La1 Mg4 Si3 [P4/mmm] by GGA-PBEsol → minimum optical phonon frequency ω_min at the Γ point (imaginary modes negative) 105.8 cm-1, basal-plane ρe-ph at 300 K 35.32 μΩ-cm, c-axis electron-phonon resistivity at 300 K 15.80 μΩ-cm, λep 0.224, electron mean free path λ (300 K) 11.08 nm
Ti2 Y1 [R-3m] by optPBE-vdW → density of electronic states g(E) within roughly 0.2 eV on either side of the Fermi level 1.472 states/eV per atom, Fermi-surface average of vF 2.292 10⁵ m/s
chalcopyrite ZnSnP2, +0.8% uniaxial strain parallel to [001] by HSE → cell parameter a 5.654 Å, c-axis length 11.44 Å, theoretical density 4.469 g/cm3, average nearest-neighbor distance 2.430 Å, shortest Zn nearest-neighbour distance 2.401 Å, longest Zn bond length in the first coordination shell 2.401 Å [experiment: unstrained ZnSnP2 (I-42d): a = 5.65, c = 11.3 Å; unstrained ZnSnP2 (chalcopyrite, I-42d): density = 4.527 g/cm³ (X-ray)]
Br1 Ca1 Cl1 H2 O2 Sr1 [Cm] by r²SCAN → E_form -2.28 eV per atom
La2SnN [R-3m], on the lattice of Y2SnN by GGA-PBEsol → density of electronic states g(E) within roughly 0.2 eV on either side of the Fermi level 0.647 states/eV per atom, Fermi-surface average of vF 4.082 10⁵ m/s, direction-averaged Drude plasma frequency 4.173 eV, bare in-plane plasma frequency ωp,ab 4.553 eV, bulk resistivity × MFP, directional mean 13.04 10⁻¹⁶ Ω m², product of resistivity and electron mean free path in the ab plane 11.46 10⁻¹⁶ Ω m²
Br1 F1 I1 La1 [R3m] by BEEF-vdW → atomic volume 31.6 A^3/atom
Ga1 In5 P4 Sb2 [C222] by HSE → atomic volume 27.5 A^3/atom
K4 Sb2 Zn1 [R-3m] by r²SCAN → minimum optical phonon frequency ω_min at the Γ point (imaginary modes negative) 25.85 cm-1
V5WC3 [P3m1] by rMS-RPBEl → E_form -0.45 eV per atom
GaAsSiO [P4/nmm], on the lattice of CrAsSiO by LDA (remark: doubtful) → density of electronic states g(E) within roughly 0.2 eV on either side of the Fermi level 0.455 states/eV per atom
Ca1 F6 Mg1 Rb2 [Fm-3m] by SevenNet-l3i5+D3(BJ) (machine-learned potential) → minimum optical phonon frequency ω_min at the Γ point (imaginary modes negative) 71.21 cm-1
O4 Si1 Ti1 [Pnc2] by r²SCAN+D3(BJ)-ATM → static dielectric constant 25.2 [experiment: Ti0.5Si0.5O2 (alloy): static permittivity = 23 (sol-gel film calcined at 600 C, 0.5 kHz to 13 MHz, approximate)]